Computed values

hexagonal ReMoS2Te2 (P-6m2, hexagonal) | PBE+D3(BJ) | lattice parameter a: 3.244 angstrom | lattice parameter c: 12.96 angstrom | ρ: 8.457 g/cc | mean nearest-neighbour distance: 2.563 angstrom
AgSnF6 (P-1) | LDA | lattice parameter a: 4.890 angstrom | b-axis lattice constant: 5.009 angstrom | lattice parameter c: 5.578 angstrom | ρ: 5.293 g/cc | shortest Ag–X distance (X in the first shell): 2.078 angstrom | longest Ag bond length in the first coordination shell: 2.079 angstrom; vs observed: a = 5.204, b = 5.253, c = 5.632 Å (powder, on the paper's own axes)
Ge5Si2C3 (R3m) | PBE | lattice parameter a: 3.470 angstrom | lattice parameter c: 44.66 angstrom | ρ: 4.873 g/cc | mean nearest-neighbour distance: 2.068 angstrom | shortest Si–X distance (X in the first shell): 1.891 angstrom | longest Si bond length in the first coordination shell: 2.070 angstrom
tetragonal InSc2Y2N5 (I4/mmm, tetragonal), +0.5% (001) biaxial strain | PBE | lattice parameter a: 3.363 angstrom | lattice parameter c: 23.56 angstrom | ρ: 5.640 g/cc | mean nearest-neighbour distance: 2.277 angstrom | shortest In–X distance (X in the first shell): 2.378 angstrom | longest In bond length in the first coordination shell: 2.504 angstrom
monoclinic Sn2Sb2Se5 (Cm, monoclinic), +1.6% (001) biaxial strain | PBEsol | lattice parameter a: 13.21 angstrom | b-axis lattice constant: 5.904 angstrom | lattice parameter c: 9.286 angstrom | ρ: 5.765 g/cc | mean nearest-neighbour distance: 2.767 angstrom | shortest Se–X distance (X in the first shell): 2.718 angstrom
rhombohedral Sr2N (R-3m, rhombohedral) | PBEsol | lattice parameter a: 3.790 angstrom | lattice parameter c: 20.67 angstrom | ρ: 3.665 g/cc | mean nearest-neighbour distance: 2.576 angstrom | shortest Sr–X distance (X in the first shell): 2.576 angstrom | longest Sr bond length in the first coordination shell: 2.576 angstrom; vs observed: a = 3.857, c = 20.696 Å (anti-CdCl2 type, neutron powder diffraction), density = 3.547 g/cm³ (X-ray)
rhombohedral FeBiLaScO6 (R3, rhombohedral), uniaxially strained by +0.75% along [0001] | r2SCAN (remark: not the ground state) | lattice parameter a: 5.675 angstrom | lattice parameter c: 13.98 angstrom | ρ: 6.960 g/cc | mean nearest-neighbour distance: 2.083 angstrom | shortest Sc–X distance (X in the first shell): 2.078 angstrom | longest Sc bond length in the first coordination shell: 2.118 angstrom
monoclinic MoFeSi2 (P21, monoclinic), -1% (001) biaxial strain | PBEsol | lattice parameter a: 4.606 angstrom | b-axis lattice constant: 4.576 angstrom | lattice parameter c: 4.733 angstrom | ρ: 6.924 g/cc | mean nearest-neighbour distance: 2.325 angstrom | shortest Mo–X distance (X in the first shell): 2.434 angstrom
CdZnSe2 (P63mc), -1.5% biaxial strain in the (0001) plane | PBEsol | lattice parameter a: 4.068 angstrom | lattice parameter c: 13.82 angstrom | ρ: 5.629 g/cc | mean nearest-neighbour distance: 2.482 angstrom | shortest Se–X distance (X in the first shell): 2.434 angstrom | longest Se bond length in the first coordination shell: 2.616 angstrom
cubic Hg4PdRh12Gd6 (Im-3m, cubic) | PBE+U | lattice parameter a: 9.676 angstrom
orthorhombic PtRu3 (Imm2, orthorhombic), +0.75% (001) biaxial strain | r2SCAN | lattice parameter a: 2.749 angstrom | b-axis lattice constant: 8.734 angstrom | lattice parameter c: 4.701 angstrom | ρ: 14.66 g/cc | mean nearest-neighbour distance: 2.669 angstrom | shortest Ru–X distance (X in the first shell): 2.667 angstrom
monoclinic LiInO (C2/m, monoclinic) | r2SCAN | lattice parameter a: 6.344 angstrom | b-axis lattice constant: 7.217 angstrom | lattice parameter c: 8.577 angstrom | ρ: 4.662 g/cc | mean nearest-neighbour distance: 2.014 angstrom | lattice angle β of the conventional cell: 91.69 °